First-principles data

GGA-PBEsol run on In3Al3As2Sb4 (P3m1, trigonal) finished: average volume per atom = 29.7 A^3/atom
PET-OMAD-S (machine-learned potential) run on Pb7S5Se2 (R-3m, rhombohedral) finished: elastic modulus C44 = 44.54 GPa, Voigt-Reuss-Hill Poisson ratio ν_VRH = 0.296, longitudinal wave velocity of the polycrystalline aggregate = 3.265 km/s, shear sound speed (polycrystalline) = 1.757 km/s, Debye temperature derived from elastic moduli = 195.9 K
r2SCAN+D3(BJ) run on ReMoS3Te (P3m1, trigonal), at 6 GPa finished: average volume per atom = 17.6 A^3/atom
HSE06 hybrid DFT run on α′-Ag3In, +5.4% shear strain between [110] and [001] (remark: without LO-TO splitting) finished: highest-frequency Γ mode without LO–TO splitting = 152 cm-1
r2SCAN meta-GGA run on In3NbS4 (I-43m, cubic) finished: average high-frequency dielectric constant = 8.222, polarization-averaged long-wavelength refractive index = 2.868, Δn (ne − no) = 0.000
r2SCAN+rVV10 run on Sc4HfTaCo6 (I4/mmm, tetragonal) finished: density of electronic states g(E) within roughly 0.4 eV on either side of the Fermi level = 0.389 states/eV per atom, spin polarization P close to the Fermi level = 53.78 %, largest local magnetic moment (spin contribution) = 1.217 μB
HSE06 hybrid DFT run on CaRhF6 (R-3, rhombohedral) (remark: doubtful: it relaxed to a cell whose proportions differ from the given one's by over 8%) finished: formation enthalpy = -2.60 eV atom⁻¹
r2SCAN meta-GGA run on Ba2LiAuAs2 (P-6m2, hexagonal), +2% biaxial strain in the (10-10) plane, other dimensions held (remark: without LO-TO splitting) finished: highest-frequency Γ mode without LO–TO splitting = 332 cm-1
GGA-PBEsol run on BeSnSb2 (I-42d, tetragonal) (remark: without LO-TO splitting) finished: highest-frequency Γ mode without LO–TO splitting = 495 cm-1
HSE12s+SOC run on Ti3Ru (P4/mmm, tetragonal) finished: density of electronic states g(E) within roughly 0.2 eV on either side of the Fermi level = 0.886 states/eV per atom, avg. Fermi velocity vF = 3.195 10⁵ m/s
PET-OMAD-S (machine-learned potential) run on Ag2GaAlO4 (Pnnm, orthorhombic) finished: lowest optical-branch frequency at the BZ center (negative for an imaginary mode) = 41.13 cm-1, average κL at 300 K = 19.19 W/m-K, isotropic average of the lattice thermal conductivity tensor at 300 K in the absence of isotopic disorder = 19.45 W/m-K
r2SCAN meta-GGA run on Sb2S3 (P21/m, monoclinic) finished: calculated lowest direct band-gap energy E_dir = 1.131 eV [lab value: Sb2S3 (Pnma): smallest direct gap = 1.72 eV (single crystal, optical absorption)]
GGA-PBEsol run on CaB2SiO6 (R-3, rhombohedral) finished: elastic modulus C33 = 169.3 GPa, elastic modulus C44 = 51.24 GPa, Voigt-Reuss-Hill Poisson ratio ν_VRH = 0.272, longitudinal wave velocity of the polycrystalline aggregate = 8.792 km/s, shear sound speed (polycrystalline) = 4.917 km/s, Debye temperature derived from elastic moduli = 772.1 K
r2SCAN+SOC run on Nb2TaVC4 (R-3m, rhombohedral) finished: density of electronic states g(E) within roughly 0.2 eV on either side of the Fermi level = 0.404 states/eV per atom
r2SCAN meta-GGA run on AlB2-type VB2, +3% uniaxial strain along [0001] finished: average volume per atom = 7.9 A^3/atom [lab value: unstrained VB2 (P6/mmm): volume = 7.93 Å³/atom (295 K, diffraction)]
r2SCAN meta-GGA run on CaCd3Zn (I4mm, tetragonal) finished: calculated density = 6.287 g cm⁻³, average nearest-neighbor distance = 2.792 Å, unit-cell parameter a = 4.339 Å, cell parameter along the c axis = 12.42 Å, d_avg (Cd site to first-shell neighbours) = 2.927 Å
SevenNet-l3i5 (machine-learned potential) run on SrMgAgSn2 (I-4m2, tetragonal), -3% uniaxial strain along [001] finished: elastic strain energy = 2.737 meV per atom, tension-positive uniaxial stress = -1.074 GPa
r2SCAN meta-GGA run on Ta3VW4 (P4/mmm, tetragonal) finished: e-ph resistivity at 300 K (I ∥ ab) = 7.959 μΩ·cm, c-axis resistivity due to electron-phonon scattering at 300 K = 10.04 μΩ·cm, λ = 0.509, conduction-electron mean free path at 300 K = 9.270 nm
GGA-PBEsol run on KHSe (Ama2, orthorhombic) finished: calculated bandgap = 2.58 eV
r2SCAN meta-GGA run on WAlO4 (Cmmm, orthorhombic), -1% biaxial strain in the (001) plane finished: longest Al–neighbour distance in the first coordination sphere = 1.890 Å, out-of-plane strain ε⊥ for the (001) orientation = 0.697 %
SevenNet-l3i5 (machine-learned potential) run on In2PbBr2I2 (C2/m, monoclinic) finished: formation enthalpy = -0.76 eV atom⁻¹
r2SCAN meta-GGA run on Pb2GeO4 (P1, triclinic) finished: calculated lowest direct band-gap energy E_dir = 2.255 eV
DFT-LDA run on Li2MgZnSb2 (P-4m2, tetragonal) (remark: doubtful: it includes the strain energy of another functional's geometry) finished: formation enthalpy = -0.46 eV atom⁻¹
DFT-LDA run on Sn3S2Se2Te2 (P3m1) finished: calculated bandgap = 0.00 eV